DFT results

When C1 Ge3 Ru4 (R3, No. 146) is calculated with DFT-PBE, the enthalpy of formation is 0.05 eV atom⁻¹.

When Pd3Rh3SbBi5 (Cm) is calculated with DFT (LDA) (remark: doubtful: it includes the strain energy of another functional's geometry), the enthalpy of formation is -0.18 eV atom⁻¹.

We ran SevenNet-0 (machine-learned potential) on Ag1 Al2 Cu1 (P3m1, No. 156) and found that its enthalpy of formation is -0.04 eV atom⁻¹.

We ran MACE-MPA-0 (machine-learned potential) on Cd1 S1 Sn1 Te1 (R3m, No. 160) and found that its enthalpy of formation is -0.37 eV atom⁻¹.

We ran r2SCAN+rVV10 on Mo2S3Se (Pmn21) (remark: doubtful: it includes the strain energy of another functional's geometry) and found that its enthalpy of formation is -0.97 eV atom⁻¹.

We ran DFT-PBEsol on B2 TiCu (Pm-3m, No. 221) and found that its enthalpy of formation is -0.05 eV atom⁻¹. In the lab, TiCu (P4/nmm) shows a formation enthalpy of -22.2 kJ/mol (powder, calorimetry).

We ran DFT (LDA) on Mo1 S4 Ta1 (P-6m2, No. 187) and found that its enthalpy of formation is -1.25 eV atom⁻¹.

We ran r2SCAN+D3(BJ)-ATM on In1 O3 Sc1 (R3c, No. 161) and found that its enthalpy of formation is -2.85 eV atom⁻¹.